Calculated properties

PET-OMAD-S (machine-learned potential) gives Li3Ag intermetallic (P6_3/mmc) a volume of 16.5 Å3/atom.
DFT (PBEsol) predicts that Si4Ge3Sn (Pm) has a volume of 22.6 Å3/atom.
DFT (PBEsol) gives SrTiO3 (R3m) a volume of 11.9 Å3/atom. In the lab, SrTiO3 (Pm-3m) shows a volume of 11.91 Å³/atom (diffraction).
revPBE predicts that Pt2CoNiCu4Al8 (Fmm2) has a volume of 13.5 Å3/atom.
DFT (PBEsol) predicts that MoWN2 (molybdenum tungsten nitride) (P-6m2) has a volume of 10.0 Å3/atom.
DFT (PBEsol) predicts that GeSb2Te4 (R-3m) has a volume of 28.8 Å3/atom.
DFT (PBEsol) gives Ge2STe (R3m) a volume of 22.6 Å3/atom.
PET-OMat-S (machine-learned potential) gives Al2B4N3P3 (Cm) a volume of 10.6 Å3/atom.
DFT-LDA gives MgZnO2 (magnesium zinc oxide) (Cm) a volume of 11.5 Å3/atom.
PET-MAD-S 1.6 (machine-learned potential) predicts that FeSi-type RuSi (P213) has a volume of 13.1 Å3/atom.
SevenNet-0 (machine-learned potential) predicts that GaAlSb2 (gallium aluminum antimonide) (Pmc2_1) has a volume of 30.2 Å3/atom.
PET-OMat-S (machine-learned potential) gives GeSiO4 (Pmn2_1) a volume of 8.9 Å3/atom.